When rhombohedral Hg5S2Se3 (#160) is calculated with r²SCAN, the volume is 28.1 A^3/atom.
We ran PET-OMat-S (machine-learned potential) on cubic TaRuCoCu (#216) and found that its volume is 13.6 A^3/atom.
When tetragonal CaRuAl2 (#123) is calculated with r²SCAN, the volume is 18.1 A^3/atom.
We ran r²SCAN on trigonal In5Cu (#164) and found that its volume is 23.6 A^3/atom.
When orthorhombic Zr2PtIrSi2 (#31) is calculated with r²SCAN, the volume is 16.2 A^3/atom.
We ran PET-OMat-S (machine-learned potential) on In3AlP3As (Pmm2) and found that its volume is 25.6 A^3/atom.
We ran HSE on orthorhombic W2IrRh5 (#38) and found that its volume is 13.9 A^3/atom.
When rhombohedral SrZrN2 (#166) (+3.6% biaxial strain in the (0001) plane) is calculated with vdW-DF2, the volume is 16.5 A^3/atom.
When tetragonal Zr4Ta3TiGe4 (#121) is calculated with PET-MAD-S 1.6 (machine-learned potential), the volume is 18.6 A^3/atom.
When orthorhombic Ta6NiPt3 (#38) (-1.5% biaxial strain in the (100) plane) is calculated with GGA-PBEsol, the volume is 16.0 A^3/atom.
When tetragonal Mn5Fe3N2 (#139) is calculated with MACE-MPA-0 (machine-learned potential), the volume is 10.4 A^3/atom.
When Nb2V3Fe (R-3m) (+3% biaxial strain in the (0001) plane) is calculated with MS1, the volume is 14.8 A^3/atom.
We ran PET-MAD-S 1.6 (machine-learned potential) on monoclinic PbSi2Ge2 (#8) and found that its volume is 24.9 A^3/atom.
We ran HSE06+D3(BJ) on triclinic CH2N4 (#1) and found that its volume is 10.7 A^3/atom.
We ran SevenNet-0 (machine-learned potential) on tetragonal HfZrMoZn (#99) and found that its volume is 19.0 A^3/atom.
We ran MACE-MPA-0 (machine-learned potential) on tetragonal Fe3RuPt4 (#139) (remark: not the ground state) and found that its volume is 14.3 A^3/atom.
When trigonal Gd3As2Bi (#164) is calculated with GGA-PBEsol, the volume is 26.5 A^3/atom.
When trigonal Ir7Rh2 (#162) is calculated with AM05, the volume is 13.9 A^3/atom.
When hexagonal AuAl (#187) is calculated with GGA-PBEsol, the volume is 18.3 A^3/atom.
We ran r2SCAN+rVV10 on cubic ScHfCo4 (#216) and found that its volume is 12.9 A^3/atom.
When hexagonal Sr3Ca3As4P2 (#189) is calculated with HISS+SOC, the volume is 27.8 A^3/atom.
In the lab, YAg2In (Fm-3m) shows a volume of 20.66 Å³/atom (diffraction). When tetragonal YAg2In (#139) is calculated with GGA-PBEsol, the volume is 20.3 A^3/atom.
When tetragonal ZnSnO2 (#107) is calculated with MACE-MPA-0 (machine-learned potential), the volume is 16.4 A^3/atom.
Measurements on Sn6SiO8 (P63mc) find a volume of 18.77 Å³/atom (diffraction). When cubic Sn6SiO8 (#216) is calculated with r²SCAN, the volume is 18.5 A^3/atom.